1. orthorhombic MnPtNi4 (space group Cmmm): SevenNet-l3i5 (machine-learned potential) cell volume per atom 12.0 Å³ per atom
2. Ti2TaNbGe2 (space group P-4m2): PET-MAD-S 1.6 (machine-learned potential) cell volume per atom 17.1 Å³ per atom
3. orthorhombic InAl2B2N5 (space group Imm2), uniaxial [001] strain of +1.5%: DFT-r2SCAN cell volume per atom 9.3 Å³ per atom
4. YBS3 (space group C2/m), +2.25% biaxial strain in the (001) plane: PET-OMAD-S (machine-learned potential) cell volume per atom 17.9 Å³ per atom
5. tetragonal In2SnS (space group I-42d), uniaxial [110] strain of +1.5%: DFT-PBEsol cell volume per atom 30.7 Å³ per atom
6. hexagonal ZrN (space group P-62m): DFT-HSE06 cell volume per atom 13.0 Å³ per atom [expt.: ZrN (Fm-3m): volume 11.99 Å³/atom (diffraction)]
7. Y2ScGaN4 (space group Pmmm): DFT (LDA) cell volume per atom 12.4 Å³ per atom
8. rhombohedral Hf2TiC2 (space group R-3m): DFT (LDA) cell volume per atom 13.3 Å³ per atom
9. trigonal Zn2Hg4Se5Te (space group P3m1), ε_biax = +2% in the (10-10) plane: DFT-PBEsol cell volume per atom 28.0 Å³ per atom
10. Tl2SrSnTe4 (space group I-42m): DFT-HSE06 cell volume per atom 35.5 Å³ per atom
11. monoclinic BiSb3S4F4 (space group Pm): DFT (LDA) cell volume per atom 17.5 Å³ per atom
12. orthorhombic Li3AlP2 (space group Ibam): PET-OMAD-S (machine-learned potential) cell volume per atom 16.0 Å³ per atom
13. tetragonal ordered TlCd0.5Zn0.5F3 (space group P4/mmm), ε_biax = +2.4% in the (001) plane: DFT-r2SCAN cell volume per atom 16.1 Å³ per atom
14. rhombohedral LiCdN (space group R3m): DFT-r2SCAN cell volume per atom 14.5 Å³ per atom
15. tetragonal La2AsTe (space group P4/mmm): AM05 cell volume per atom 30.9 Å³ per atom
16. rhombohedral InGa6P7 (space group R3m), ε_biax = -2% in the (0001) plane: DFT-r2SCAN cell volume per atom 20.4 Å³ per atom
17. monoclinic ordered Mo0.25W0.75 (space group P2/m): EAM (force field) cell volume per atom 15.9 Å³ per atom
18. TiRh2Ge2 (space group I4/mmm), +1% biaxial strain in the (001) plane: DFT-HSE06 cell volume per atom 15.9 Å³ per atom
19. Hf3NbAl2 (space group P-3m1): MACE-MPA-0 (machine-learned potential) cell volume per atom 18.9 Å³ per atom
20. tetragonal RuCu2Al3 (space group P4/mmm): MS1 cell volume per atom 13.1 Å³ per atom
21. cubic SnTe, uniaxial [110] strain of +2%: DFT-HSE06 cell volume per atom 33.1 Å³ per atom [expt.: unstrained SnTe (Fm-3m): volume 31.11 Å³/atom (diffraction)]
22. Rb3LuBrCl5 (space group P1): DFT-HSE06 cell volume per atom 36.3 Å³ per atom
23. monoclinic SrIn2I4 (space group C2/m), P = 2 GPa: DFT-HSE06 cell volume per atom 39.0 Å³ per atom
24. chalcopyrite AgAlSe2 (space group I-42d), uniaxial [001] strain of +2%: DFT-PBEsol cell volume per atom 24.1 Å³ per atom [expt.: unstrained AgAlSe2 (I-42d): volume 23.83 Å³/atom (diffraction)]